How well do first-principles methods describe defect chalcopyrite HgGa2Se4?

Lattice constant c: measured: 10.78 Å (defect chalcopyrite, 298 K) | calculated: r2SCAN 10.85 Å; rVV10 11.04 Å; OFR2 10.79 Å; revPBE 11.12 Å; revTPSS 10.83 Å; LDA 10.71 Å; PBE0 10.89 Å; RPBE 11.17 Å; PBEsol 10.81 Å; optB88-vdW 10.96 Å; rev-vdW-DF2 10.91 Å; HSE06 10.91 Å; PBE 11.01 Å; MS2 10.85 Å
Bulk modulus: measured: 39 GPa (powder, high-pressure XRD to 13.2 GPa in methanol-ethanol) | calculated: AFQMC on the volume (with the RPA's size correction) 44.5 GPa; r2SCAN+rVV10 41 GPa; PBE 31.18 GPa; r2SCAN 38 GPa; PBEsol 36.54 GPa; PET-OMat-S (machine-learned potential) 31.22 GPa; PET-OMAD-S (machine-learned potential) 34.93 GPa
Lattice constant a: measured: 5.7 Å; 5.715 Å (defect chalcopyrite, 298 K); 5.693 Å (X-ray diffraction) | calculated: SCAN 5.777 Å; PBE 5.873 Å; HSEsol 5.725 Å; r2SCAN0 5.783 Å; LAK 5.907 Å; OFR2 5.737 Å; PBEsol 5.728 Å; HSE06 5.81 Å; r2SCAN 5.811 Å; AM05 5.78 Å; optB88-vdW 5.817 Å; revPBE 5.965 Å; LDA 5.639 Å; r2SCAN+D3 5.761 Å
Direct gap: measured: 1.95 eV (smallest direct gap, thiogallate, 300 K, optical) | calculated: GW (G0W0 from r2SCAN) 2.13 eV; LDA 0.88 eV; OFR2 1.15 eV; GW (G0W0 from PBE) 1.78 eV; PBE 0.91 eV; HSEsol 1.85 eV; HSE06 1.89 eV; PBEsol+D3(BJ) 1.02 eV; PBE0 2.48 eV; MS2 1.29 eV; B3LYP 1.92 eV; rev-vdW-DF2 0.80 eV; mBJ, on the r2SCAN+rVV10 structure 1.93 eV; vdW-DF3-opt2 0.79 eV
Band gap: measured: 1.95 eV | calculated: PBE0 2.48 eV; evGW0, on the r2SCAN+rVV10 structure 2.24 eV; B3LYP, on the r2SCAN+rVV10 structure 2.14 eV; MS2 1.29 eV; PBE+D3(BJ) 1.00 eV; PBEsol+D3(BJ) 1.02 eV; G0W0 from r2SCAN 1.98 eV; an optimally tuned hybrid with spin-orbit coupling, on the r2SCAN+rVV10 structure 2.01 eV; GW (G0W0 from r2SCAN) 2.13 eV; HSE06 1.86 eV; r2SCAN 1.38 eV; LDA 0.88 eV; GW (G0W0 from PBE) 1.78 eV; PBEsol 0.92 eV
Density: measured: 6.18 g/cm³ (defect chalcopyrite); 6.1 g/cm³ (tetragonal) | calculated: r2SCAN 5.95 g/cm³; HSE06+D3 6.3 g/cm³; PBEsol 6.141 g/cm³; r2SCANh 5.98 g/cm³; HSEsol 6.18 g/cm³; PBE 5.737 g/cm³; optB86b-vdW 6 g/cm³; r2SCAN+rVV10 6.1 g/cm³